Computed values

formula, space group, case, method, calculated energy gap [eV], measured
BaLuO6I, P312, +3% biaxial strain in the (0001) plane, HSE, 3.97, -
InCuPtTi, "F-43m, No. 216", constrained to the TiNiCuIn lattice, HSE, 0.00, -
wurtzite CdS, -, [0001] axis strained uniaxially by +3%, HLE16, 2.52, unstrained CdS (P63mc): band gap 2.42 eV
MoZnSe4, "P2/c, No. 13", -, HSE, 0.00, -